Calculated properties

When the cesium yttrium thallium telluride CsY₂TlTe₄ [P6̄m2] is calculated with HSE06, the calculated direct band gap is 2.579 eV.
When NbTaO₂Br₄I₂ [Cm] (+1.6% strain applied along the [001] axis) is calculated with HSEsol, the calculated Eg is 1.7 eV.
When Ag₂Sb₂O₇ [C2/m] is calculated with HISS, the calculated Eg is 0.0 eV.
We ran SevenNet-0 (machine-learned potential) on the Sc-Rh-Pd compound ScRhPd₂ [P4/mmm] and found that its shear modulus (VRH average) is 39.34 GPa, its aggregate Young's modulus Y (VRH) is 108.8 GPa, its elastic stiffness c11 is 187.1 GPa, its elastic stiffness c12 is 140.1 GPa, its elastic stiffness c13 is 132.6 GPa and its elastic stiffness c33 is 204.6 GPa.
We ran PBEsol on the lanthanum iron aluminum carbide La₂Fe₂Al₂C [C2/m] and found that its formation energy is -0.3 eV atom⁻¹.
When Bi2O3 (P-421c) is measured, the band gap is 2.58 eV (β, tetragonal). We ran DD-RSH-CAM+SOC on tetragonal β-Bi₂O₃ and found that its calculated Eg is 3.0 eV.
When the yttrium copper phosphide YCu₃P₂ [P3̄m1] is calculated with PBEsol (remark: without LO-TO splitting), the highest-frequency Γ mode without LO–TO splitting is 307 cm-1.
We ran rVV10 on Mo₄Se₅STe₂ [P1] and found that its lowest zone-centre optic mode frequency (negative when imaginary) is 87.76 cm-1.
We ran r²SCAN on SrThBr6 [R-3] (+2% biaxial strain in the (0001) plane) and found that its lowest zone-centre optic mode frequency (negative when imaginary) is 36.99 cm-1, its one-third of the trace of the high-frequency dielectric tensor is 3.096, its zero-frequency electronic refractive index (directional average) is 1.760 and its Δn (ne − no) is 0.008.
When SrAl₂SiSn [P3m1] is calculated with PBEsol, the elastic stiffness c33 is 83.83 GPa, the elastic stiffness c44 is 14.99 GPa, the direction-averaged ωp is 2.606 eV, the ab-plane unscreened plasma frequency is 3.036 eV, the ωp ∥ c is 1.388 eV and the orientationally averaged ρλ figure of merit is 41.66 10⁻¹⁶ Ω m².
When the lanthanum scandium sulfide LaSc₃S₄ [Pm3̄m] ((001)-plane biaxial strain: +1.5%, cell clamped out of plane) is calculated with WC, the average DOS within approximately ±0.2 eV of the Fermi level is 0.588 states/eV per atom, the E_strained − E_unstrained is 6.900 meV/atom and the half-trace of the in-plane stress tensor (compression negative) is 3.651 GPa.
We ran HSE06 on Ir2RhAl3 [Cmmm] (+2% biaxial strain in the (001) plane) (remark: without LO-TO splitting) and found that its highest-frequency Γ mode without LO–TO splitting is 354 cm-1.
We ran PBEsol on Ge₂Si₂C [R3m] ((0001)-plane biaxial strain: +2.4%, cell clamped out of plane) (remark: without LO-TO splitting) and found that its highest-frequency Γ mode without LO–TO splitting is 749 cm-1.
When Cs₂Ca₂SbBi [P4mm] is calculated with r²SCAN (remark: without LO-TO splitting), the highest-frequency Γ mode without LO–TO splitting is 189 cm-1.
We ran HSE06 on the Hf-Ti-In compound HfTiIn [P4/nmm] (with the lattice vectors of HfZrIn) and found that its average DOS within approximately ±0.2 eV of the Fermi level is 0.731 states/eV per atom.
When Mg2Cd3S5 [R-3m] (+1% biaxial strain in the (10-10) plane) is calculated with SCAN0, the calculated Eg is 3.0 eV.
When InLi₂BS₄ [I4̄] is calculated with DD-RSH-CAM, the calculated Eg is 4.8 eV.
We ran BLYP+D4 on Mg₂Be₂STe₃ [Pmm2] and found that its bulk modulus B is 53 GPa.
We ran HSE06 on Ta10VMo [C2/m] and found that its average DOS within approximately ±0.4 eV of the Fermi level is 0.959 states/eV per atom.
In experiments on MoSe2 (P63/mmc), the electron mobility is 15 cm²/(V s) (298 K, n-type). When 3R-MoSe₂ (ε_biax = -1.2% in the (0001) plane) is calculated with PBEsol on HSE06 bands with spin–orbit coupling, the one-third of the trace of the electron mobility tensor at 300 K is 198.4 cm²/(V s), the electron mobility at 300 K averaged over directions in the strained plane is 181.1 cm²/(V s), the out-of-plane electron mobility at 300 K under in-plane strain is 233.2 cm²/(V s), the p-type carrier mobility at 300 K (orientational average) is 146.5 cm²/(V s) and the mean in-plane hole mobility at 300 K (plane of strain) is 167.5 cm²/(V s).
We ran HSE06 on Ti2NbN3 [Immm] and found that its formation energy is -1.6 eV atom⁻¹.
When the Zr-Rh-Cu compound Zr₄RhCu [Cmmm] (with the lattice vectors of Ti₄RhCu) is calculated with WC, the average DOS within approximately ±0.2 eV of the Fermi level is 0.444 states/eV per atom.
We ran LDA on YHBrI [P6₃mc] and found that its effective mass of electrons is 0.80 m_e.
We ran PET-MAD-S 1.6 (machine-learned potential) on the Ti-Mo-Al compound Ti₃MoAl₂ [P3̄m1] and found that its bulk modulus B is 131 GPa.
When Ga₄Ge₂TeSe [I4̄] is calculated with PBEsol+D3, the formation energy is -0.2 eV atom⁻¹.
When K2AlTlI6 [R3] (on the lattice of K2ScTlI6) is calculated with r²SCAN, the lowest zone-centre optic mode frequency (negative when imaginary) is 27.89 cm-1, the one-third of the trace of the high-frequency dielectric tensor is 3.721 and the zero-frequency electronic refractive index (directional average) is 1.929.
When the beryllium selenide BeSe₂ [Pa3̄] is calculated with r²SCAN+D3(BJ)-ATM (remark: doubtful), the one-third of the trace of the high-frequency dielectric tensor is 10.83 and the zero-frequency electronic refractive index (directional average) is 3.291.
As measured, AuCd (Pmma) has a volume of 18.27 Å³/atom (diffraction). We ran r²SCAN+SOC on gamma2′-AuCd and found that its V/N is 19 Å³/atom.
When the Zr-Pt-Au compound Zr₄PtAu [P4/mmm] is calculated with EAM (force field) (remark: doubtful: it relaxed to a cell whose proportions differ from the given one's by over 8%), the V/N is 22 Å³/atom.
In experiments on unstrained HfO2 (P21/c), the volume is 11.53 Å³/atom (diffraction). When t-HfO₂ (ε_biax = -1.5% in the (110) plane) is calculated with PBEsol, the V/N is 11 Å³/atom.
When Cs3LaY2S6 [Cm] is calculated with HSE06, the calculated Eg is 3.4 eV.
When the Mn-Co-Ni-Mg compound MnCoNiMg [F4̄3m] is calculated with r²SCAN, the formation energy is -0.1 eV atom⁻¹.